DFT results

crystal; space group; system; observed; functional; calculated band-gap energy [eV]
MgGeP₂; P4̄m2, No. 115; -; MgGeP2 (sphalerite, F-43m): band gap 2.0 eV; DD-RSH-CAM with spin-orbit coupling; 1.1
CdIr2Se4; Fd-3m; -; -; HSE; 1.6
Pb₂Y₃SbTe₈; C2/m, No. 12; -; -; HSE; 1.8
SiS₂F₁₂; R3̄, No. 148; -; -; r2SCAN+rVV10; 5.8
zircon-type NbBO₄; -; -; -; r2SCAN+rVV10; 3.1
NaCu₇Ti₂Se₈; F4̄3m, No. 216; -; -; HSE; 2.1
Rb₂Si₂O₅; C2/c, No. 15; -; -; HSE; 6.4
InGa₂AlAs₄; I4̄2m, No. 121; -; -; HSE; 1.3
CrKr2F10; R-3m; -; -; HSE; 2.2
NaInAs2; P-421m; -; -; HSE; 0.9
BaPd₄Sb₄; I4/m, No. 87; -; -; r²SCAN; 0.0
NaAu; P6₃/mmc, No. 194; -; -; HSE; 0.0
Be₅Si₃; P3m1, No. 156; -; -; GGA-PBEsol; 0.0
TeSe; P1, No. 1; -; Se0.5Te0.5 (alloy, P3121): optical gap 0.75 eV (approximate, nominal composition, optical absorption); HSE06 with spin-orbit coupling; 1.1
HfZrO₄; Pmma, No. 51; -; -; HSE; 5.7
BiAuO₃; Pbcm, No. 57; start: r²SCAN; -; GW (G₀W₀@r2SCAN); 1.9
CaGeSi; P6̄m2, No. 187; -; -; r²SCAN; 0.0
K2Ba2FeNb3O12; R3m; -; -; r2SCAN+U; 2.4
CaTa2O4; Pbcm; -; -; r²SCAN; 1.7
wurtzite MgTe; P63mc; -; band gap 3.49 eV (β, wurtzite, direct); G0W0 with spin-orbit coupling; 3.9
RbPd₂S₃; R3̄m, No. 166; -; -; HSE; 1.8
Ru₂TiSn; P6₃/mmc, No. 194; -; -; HSE; 0.0
MgIrSbS3; P21; -; -; DD-r2SCANH with spin-orbit coupling; 1.8
CdI2-type SiS₂; -; -; -; HSE06 with spin-orbit coupling; 2.2
Tl₂HgSnTe₄; I4̄2m, No. 121; -; -; G0W0 with spin-orbit coupling; 0.6
Li2CdAl; F-43m; -; -; r²SCAN; 0.0
Cs₂W₆Br₃Cl₁₁; R3, No. 146; -; -; r²SCAN; 3.4
γ-LiBO₂; -; -; LiBO2 (P21/c): optical gap 7.56 eV (vacuum-UV transmission cutoff); an optimally tuned hybrid; 11.1
PdSi₁₂As₆; R3̄, No. 148; -; -; HSE; 0.8
Mn4N3; I4/mmm; -; -; r²SCAN; 0.0
Li8ZrW6N12; C2/m; -; -; r²SCAN; 0.8
Hf₃Au₄Sn₄; I4̄2m, No. 121; -; -; r²SCAN; 0.5